Simulation summary

## SrCu$_{2}$O$_{3}$ in Pmmn, at 10 GPa
PET-MAD-S 1.6 (machine-learned potential) results
volume per atom: 12.0 Å³/atom

## Ti$_{2}$Ag$_{5}$ in R$\bar{3}$m
EAM (force field) results
lowest optical-branch frequency at the BZ center (negative for an imaginary mode): 31.90 1/cm

## Ba$_{2}$TiGeO$_{6}$ in P4/mmm
r2SCAN meta-GGA results
volume per atom: 12.4 Å³/atom

## UGa in P-6m2
HSE06 hybrid DFT results
remark: doubtful
maximum local spin moment: 1.809 μ_B
relative energy vs. the Cmmm polymorph: -116.4 meV per atom

## orthorhombic Sb2Se3 in Pnma, +1.5% shear strain between [001] and [010]
HSE06+D3 results
electron band mass: 0.30 m_e
experiment: unstrained Sb2Se3 (Pnma): electron mass 2.2 m_e

## Mn3Co4Al in Cmcm
r2SCAN meta-GGA results
volume per atom: 11.4 Å³/atom

## PbS in Cmcm, at 6 GPa
r²SCAN+rVV10 results
volume per atom: 23.2 Å³/atom
experiment: PbS (Fm-3m) at ambient pressure: volume 25.86 Å³/atom (120 K, diffraction)

## Pb2IrO4 in I4/mmm
r2SCAN meta-GGA results
volume per atom: 14.3 Å³/atom